Simulation summary

[MACE-MPA-0 (machine-learned potential)] Al2InScN4 (P2/m, #10), (001) in-plane biaxial strain of +1%: cell volume per atom = 10.5 Å³/atom
[HSE06 hybrid DFT] Tl3TeBr (C2/m, #12), (100) in-plane biaxial strain of +1.5%: cell volume per atom = 38.6 Å³/atom
[TASK] Ga3AlBP5 (Imm2): theoretical smallest valence-to-conduction band gap at the same k-point = 1.237 eV
[DFT (PBEsol)] Ru2CaSiP (I4mm, #107): ΔHf = -0.89 eV per atom
[DFT (PBEsol)] SnSi3GeO9 (C2): ΔHf = -2.34 eV per atom
[r2SCAN meta-GGA] HfMoGe (Pnma), +1% uniaxial strain along [010]: distance from hafnium to the furthest atom in its first coordination sphere = 3.140 angstrom, average Poisson strain = -0.341 %
[WC] Ni4PtMn (Cmmm, #65), under uniaxial strain of +1.5% in the [100] direction: electronic density of states near the Fermi level (within about 0.2 eV) = 1.100 states/eV per atom, spin polarisation of the electronic states near the Fermi level = -38.92 %, highest spin moment of any atom = 3.353 μ_B
[DFT (PBEsol)] AuTi4SiN2 (P-6m2, #187): ΔHf = -1.31 eV per atom
[SCAN] YRbS2 (R-3m, #166): cell volume per atom = 27.3 Å³/atom [measured: volume 26.95 Å³/atom (302 K, diffraction)]
[HSE06 hybrid DFT] Si5Se7 (C2/m, #12) (remark: doubtful: it relaxed to a cell whose proportions differ from the given one's by over 8%): ΔHf = -0.12 eV per atom
[HSE06 hybrid DFT] GaInCu2Te4 (I-4, #82), (110) in-plane biaxial strain of +2.25%: cell volume per atom = 30.0 Å³/atom
[PBEsol0] Al2Ga2InAs5 (I-4m2, #119): cell volume per atom = 23.3 Å³/atom
[DFT-LDA] zinc-blende InP, (110) in-plane biaxial strain of -2%: lowest optical-branch frequency at the BZ center (negative for an imaginary mode) = 314.7 cm^-1
[r2SCAN meta-GGA] HfS (I41md): cell volume per atom = 17.1 Å³/atom
[r²SCAN-L] BaAg2Si2 (I4/mmm): electronic density of states near the Fermi level (within about 0.2 eV) = 0.370 states/eV per atom
[r2SCAN meta-GGA] Al6SbAs5 (Cm, #8): ΔHf = -0.28 eV per atom
[optPBE-vdW] CrSe2 (Cmcm): magnetic moment = 0.00 μB per atom
[PET-OMat-S (machine-learned potential)] Ni3S (Cmcm, #63), (001) in-plane biaxial strain of +4.5%: strain energy per atom = 25.26 meV per atom, average in-plane normal stress (+ tensile, − compressive) = 7.146 GPa
[HSE06 hybrid DFT] Pb2CdSSe2 (P-3m1): ΔHf = -0.58 eV per atom
[r2SCAN meta-GGA] TlLaSe2 (P63/mmc, #194): ρ_calc = 6.418 g/cm3, average nearest-neighbor distance = 3.112 angstrom, lattice parameter along the a axis = 4.401 angstrom, c-axis length = 15.46 angstrom, mean distance d_avg of the 6 nearest atoms from the La site = 3.022 angstrom
[evGW@r²SCAN] SnGe2SiO8 (Cmmm, #65): theoretical electronic band gap = 4.94 eV
[DSH+SOC] Ga6InP7 (R3m, #160): theoretical electronic band gap = 2.02 eV
[DFT (PBEsol)] GaCuPdLa (R3m, #160): lowest optical-branch frequency at the BZ center (negative for an imaginary mode) = 69.68 cm^-1, ρab (phonon-limited, 300 K) = 25.60 μΩ·cm, phonon contribution to the c-axis resistivity at 300 K = 101.9 μΩ·cm, dimensionless electron–phonon coupling λel-ph = 0.677, 300 K electron mean free path = 4.073 nm
[DFT (PBEsol)] LiScTe2 (R-3m): elastic modulus C13 = 21.95 GPa, elastic modulus C33 = 59.56 GPa, elastic modulus C44 = 22.04 GPa, Hill-averaged Poisson ratio = 0.239, longitudinal wave speed cL in a polycrystal = 3.745 km s⁻¹, transverse sound velocity vt of the polycrystalline aggregate = 2.192 km s⁻¹
[DFT (PBEsol)] GaNi4Nb (C2/m, #12), (010) in-plane biaxial strain of +1%: electronic density of states near the Fermi level (within about 0.2 eV) = 0.702 states/eV per atom, strain energy per atom = 1.361 meV per atom, average in-plane normal stress (+ tensile, − compressive) = 1.540 GPa
[r2SCAN meta-GGA] B-V2O5: cell volume per atom = 10.2 Å³/atom [measured: V2O5 (Pmmn): volume 12.65 Å³/atom (diffraction)]
[HSE06 hybrid DFT] Hf3Fe2Ni (P4/mmm), +3% uniaxial strain along [100], other dimensions held: electronic density of states near the Fermi level (within about 0.2 eV) = 0.555 states/eV per atom, applied uniaxial stress (σ > 0 for tension) = 8.113 GPa
[DFT-LDA] TiHfSe3S (C2, #5) (remark: doubtful: it includes the strain energy of another functional's geometry): mixing energy relative to HfTiS4 and HfTiSe4 in the C2/c structure = 4.802 meV per atom
[r²SCAN+SOC] Ga2Cu2S5 (P-3m1, #164), constrained to the Mn2Ga2S5 lattice (remark: doubtful): electronic density of states near the Fermi level (within about 0.2 eV) = 0.494 states/eV per atom
[vdW-DF3-opt2] TaHfMoRh (P4mm): ΔHf = -0.47 eV per atom
[WC] ReBa2H7 (Cm, #8) (remark: doubtful: it includes the strain energy of another functional's geometry): ΔHf = -0.46 eV per atom
[DFT (PBEsol)] CuRu2Hf3 (P4/mmm, #123): cell volume per atom = 16.5 Å³/atom